First-principles data

When bct In is calculated with sX-LDA (remark: doubtful: the k-mesh, or the interpolation on it, may be too coarse), the average DOS within approximately ±0.2 eV of the Fermi level is 0.406 states/eV per atom. When hexagonal Sb₂Te (-0.8% [11̄00] uniaxial strain) is calculated with r2SCAN+D3(BJ), the strain averaged over the two transverse directions is 0.294 %. We ran PBEsol on Nb2W2TiC5 (space group P3m1) and found that its heat of formation is -0.22 eV per atom. We ran r2SCAN on cubic antiperovskite Ca₃SiO and found that its calculated energy band gap is 0.18 eV. Experiment gives Ca3SiO (Pnma) a band gap of 0.87 eV (powder, diffuse reflectance). When Cd3HgSTe3 (space group Pm) is calculated with Stillinger-Weber (force field) (remark: without LO-TO splitting), the top zone-centre optical mode is 339 1/cm. We ran r2SCAN on tetragonal Cs₄Li₄PoTe₃ (space group I4mm, tetragonal) and found that its softest optical mode frequency at q = 0 (negative if unstable) is 45.73 1/cm, its average high-frequency dielectric constant is 4.371, its static refractive index n(0) averaged over directions is 2.091 and its refractive index difference ne − no is -0.096. We ran HSE06 on LuPd2Ag (space group P4/mmm) and found that its elastic modulus C13 is 94.79 GPa, its elastic modulus C33 is 182.6 GPa, its elastic modulus C44 is 51.59 GPa, its isotropic Poisson ratio (VRH) is 0.322, its polycrystalline longitudinal elastic wave velocity vl is 3.963 km s⁻¹ and its polycrystalline transverse sound velocity is 2.029 km s⁻¹. When hexagonal VIrCo (space group P6₃/mmc, hexagonal) (biaxially strained by -1.5% in the (0001) plane) is calculated with HSE06 (remark: without LO-TO splitting), the top zone-centre optical mode is 313 1/cm.